DFT results

Calculations on FeIr3 (Pm-3m, No. 221) (under biaxial strain of +1.5% in the (111) plane) with DFT (PBEsol) yield a density of 19.18 g/cm³, a mean NN distance of 2.665 Å, a minimum first-shell distance around Fe of 2.665 Å, a maximum first-shell bond length around iron of 2.705 Å and an ε⊥ (normal to the (111) plane) of -0.682 %. In experiments on unstrained FeIr3 (chengdeite, Pm-3m), the density is 19.3 g/cm³ (X-ray density).

With r2SCAN meta-GGA, we obtain for Fr8Pd4Bi3Sb (Imm2, No. 44) a density of 6.826 g/cm³, a mean NN distance of 3.142 Å, a cell parameter a of 12.25 Å, a lattice constant b of 14.71 Å, a c of 7.987 Å and an average Bi-site bond length (2 nearest neighbors) of 2.662 Å.

Calculations on ZnCu2GeSe4 (I-4) with HSE06 hybrid DFT yield a density of 5.461 g/cm³, a mean NN distance of 2.409 Å, a cell parameter a of 5.636 Å, a c of 11.12 Å and an average Zn-site bond length (4 nearest neighbors) of 2.461 Å. Measurements on it find a = 5.607, c = 11.04 Å (powder XRD). Measurements on ZnCu2GeSe4 (tetragonal) find a density of 5.48 g/cm³.

Calculations on AlB5N3P3 (Amm2, No. 38) with r²SCAN+rVV10 yield a density of 2.401 g/cm³, a mean NN distance of 1.616 Å, a cell parameter a of 6.647 Å, a lattice constant b of 2.794 Å, a c of 16.08 Å and a mean distance between the P site and its first-shell neighbors of 1.812 Å.

With DFT (PBEsol), we obtain for Hf4Fe3Co (P4/mmm, No. 123) a density of 13.08 g/cm³, a mean NN distance of 2.681 Å, a cell parameter a of 3.103 Å, a c of 12.40 Å and an average Co-site bond length (14 nearest neighbors) of 2.864 Å.

With r2SCAN meta-GGA, we obtain for TiTaNiGe5 (P4/mmm, No. 123) a density of 8.683 g/cm³, a mean NN distance of 2.704 Å, a cell parameter a of 3.824 Å, a c of 8.510 Å and an average Ge-site bond length (12 nearest neighbors) of 2.830 Å.

With HSE06 hybrid DFT, we obtain for AgAlTiS4 (C2, No. 5) a density of 3.168 g/cm³, a mean NN distance of 2.268 Å, a cell parameter a of 7.936 Å, a lattice constant b of 10.49 Å, a c of 12.38 Å and a lattice parameter β (conventional cell) of 108.4 degrees.

With r2SCAN meta-GGA, we obtain for Cu2ZnZrSSe3 (P1, No. 1) a density of 5.159 g/cm³, a mean NN distance of 2.362 Å, a cell parameter a of 5.565 Å, a lattice constant b of 5.643 Å, a c of 6.894 Å and an average Zr-site bond length (4 nearest neighbors) of 2.529 Å.

Calculations on vanadium dioxide (VO2) (Fm-3m, No. 225) with r2SCAN meta-GGA yield a density of 5.245 g/cm³, a mean NN distance of 2.043 Å, a cell parameter a of 4.718 Å and an average V-site bond length (8 nearest neighbors) of 2.043 Å. In the lab, VO2 (monoclinic, P21/c) shows a density of 4.65 g/cm³ (X-ray density).

Calculations on Mn4Ru3Al (Immm, No. 71) with DFT (PBEsol) yield a density of 9.158 g/cm³, a mean NN distance of 2.474 Å, a cell parameter a of 4.157 Å, a lattice constant b of 4.304 Å, a c of 11.14 Å and an average Ru-site bond length (14 nearest neighbors) of 2.715 Å.

Calculations on KSrSiO3F (P-6m2, No. 187) with DFT (PBEsol) yield a density of 2.913 g/cm³, a mean NN distance of 1.965 Å, a cell parameter a of 5.635 Å, a c of 4.599 Å and an average Si-site bond length (3 nearest neighbors) of 1.578 Å.

Calculations on CrVO4-type gallium phosphate with r2SCAN meta-GGA yield a density of 4.425 g/cm³, a mean NN distance of 1.589 Å, a cell parameter a of 5.188 Å, a lattice constant b of 7.677 Å, a c of 6.207 Å and an average Ga-site bond length (6 nearest neighbors) of 1.996 Å. Measurements on GaPO4 (P3121) find a density of 3570 kg/m³.

With HSE06 hybrid DFT, we obtain for CuMn2NbO6 (R3, No. 146) a density of 5.444 g/cm³, a mean NN distance of 1.919 Å, a cell parameter a of 5.092 Å, a c of 14.76 Å and an average Cu-site bond length (6 nearest neighbors) of 2.419 Å.

Calculations on Ta3CdN (Cmcm, No. 63) with r2SCAN meta-GGA yield a density of 14.23 g/cm³, a mean NN distance of 2.280 Å, a cell parameter a of 2.996 Å, a lattice constant b of 11.26 Å, a c of 9.259 Å and an average Cd-site bond length (8 nearest neighbors) of 2.934 Å.

With DFT (PBEsol), we obtain for Fe2InSi (P4/mmm, No. 123) a density of 8.358 g/cm³, a mean NN distance of 2.464 Å, a cell parameter a of 2.816 Å, a c of 6.379 Å and an average In-site bond length (14 nearest neighbors) of 2.838 Å.

Calculations on RbLiHgSe2 (I-4m2) with DFT (PBEsol) yield a density of 5.719 g/cm³, a mean NN distance of 2.865 Å, a cell parameter a of 4.306 Å, a c of 14.13 Å and an average Hg-site bond length (4 nearest neighbors) of 2.679 Å.

With DFT (PBEsol), we obtain for Cu2MgCl4 (Ama2, No. 40) a density of 3.214 g/cm³, a mean NN distance of 2.278 Å, a cell parameter a of 7.675 Å, a lattice constant b of 7.496 Å and a c of 10.53 Å.

With r2SCAN meta-GGA, we obtain for Na6Fe2O5 (Cm, No. 8) a density of 2.864 g/cm³, a mean NN distance of 2.068 Å, a cell parameter a of 6.004 Å, a lattice constant b of 10.48 Å, a c of 6.123 Å and a lattice parameter β (conventional cell) of 97.39 degrees.

With r2SCAN meta-GGA, we obtain for SrAgAs (I41md, No. 109) a density of 5.867 g/cm³, a mean NN distance of 2.843 Å, a cell parameter a of 4.418 Å, a c of 15.68 Å and a minimum pair distance r_min around Ag sites of 2.577 Å.

With r2SCAN meta-GGA, we obtain for SrPd2In (Pmmn, No. 59) a density of 7.201 g/cm³, a mean NN distance of 2.814 Å, a cell parameter a of 4.601 Å, a lattice constant b of 7.140 Å, a c of 5.830 Å and a minimum pair distance r_min around Pd sites of 2.705 Å.

With HSE06+D3, we obtain for COTe (R3m, No. 160) a density of 2.850 g/cm³, a mean NN distance of 1.413 Å, a cell parameter a of 7.055 Å, a c of 6.309 Å and a mean distance between the Te site and its first-shell neighbors of 1.926 Å.

With r2SCAN meta-GGA, we obtain for LiGe2P3 (Imm2, No. 44) a density of 3.329 g/cm³, a mean NN distance of 2.315 Å, a cell parameter a of 3.777 Å, a lattice constant b of 11.53 Å, a c of 5.616 Å and an average Li-site bond length (4 nearest neighbors) of 2.423 Å.

Calculations on Sr2CaAl7 (P-4m2) with DFT (PBEsol) yield a density of 2.785 g/cm³, a mean NN distance of 2.846 Å, a cell parameter a of 4.516 Å, a c of 11.82 Å and an average Ca-site bond length (4 nearest neighbors) of 2.895 Å.

With r2SCAN meta-GGA, we obtain for Sc2NiVO6 (R3) a density of 4.630 g/cm³, a mean NN distance of 1.973 Å, a cell parameter a of 5.152 Å, a c of 13.83 Å and an average Ni-site bond length (6 nearest neighbors) of 2.076 Å.